Simulation summary

Crystal; Space group; Functional; V/N [A^3/atom]; observed
Ba(N₃)F; P4/nmm; r²SCAN; 17; -
cesium mercury bromide (CsHgBr₃); P3₁21; r2SCAN+rVV10; 36; CsHgBr3 (P32): volume 37.04 Å³/atom (296 K, diffraction)
Na-Li-Ag-Bi compound NaLiAgBi; Pbam; r2SCAN+rVV10; 30; -
Hg₃TeF₆; P1; rev-vdW-DF2; 20; -
Li-Cu-Al compound LiCu₂Al; Fm3̄m; r2SCAN+rVV10; 12; -
Cs2SnGeI6; Amm2; r2SCAN+rVV10; 45; -
potassium chromium tin sulfide (KCrSnS₄); P2/m; r²SCAN; 25; -
lithium beryllium fluoride (Li₂BeF₄); Fddd; r2SCAN+rVV10; 9; Li2BeF4 (R-3): volume 10.82 Å³/atom (diffraction)